Computed values

HfZrMn$_{2}$Fe$_{2}$P$_{4}$ (C222) / hybrid DFT (HSE06) / cell volume per atom: 12.6 Å3/atom
Y$_{2}$RuNiZn (Imm2), biaxial ε$_{∥}$ = +1%, (001) plane / DFT (r2SCAN) / cell volume per atom: 19.3 Å3/atom
Ni4Sn5Ge3 (P-43m), +1.6% uniaxial strain along [001] / DFT (r2SCAN) / cell volume per atom: 18.4 Å3/atom
trigonal selenium (P3$_{1}$21), biaxial ε$_{∥}$ = -3%, (0001) plane / r²SCAN+D3(BJ) / cell volume per atom: 25.8 Å3/atom [lab value: unstrained Se (P3121): volume = 26.10 Å³/atom (diffraction)]
Cr2P2O7 (C2/m) / DFT (r2SCAN) (remark: not the ground state) / cell volume per atom: 11.7 Å3/atom [lab value: Cr2P2O7 (C2/c): volume = 11.83 Å³/atom (140 K, diffraction)]
SnGeSi6 (P-42m) / GFN1-xTB (tight binding) / cell volume per atom: 23.3 Å3/atom
NiAs-type NbS (P63/mmc), started as NiAs type / GAM / cell volume per atom: 15.3 Å3/atom [lab value: volume = 15.42 Å³/atom (diffraction)]
Hf2CN4 (P-3m1) / DFT (LDA) / cell volume per atom: 11.9 Å3/atom
Rb3CuI2 (Immm) / hybrid DFT (HSE06) / cell volume per atom: 50.6 Å3/atom
AlB$_{2}$N$_{3}$ (Cmc2$_{1}$), biaxial ε$_{∥}$ = +1%, (001) plane / PET-OMat-S (machine-learned potential) / cell volume per atom: 7.4 Å3/atom
VMo$_{7}$ (P4/mmm) / DFT (r2SCAN) / cell volume per atom: 15.3 Å3/atom
Sn2HfS3Se3 (P3m1) / HSE06+D3(BJ) / cell volume per atom: 22.9 Å3/atom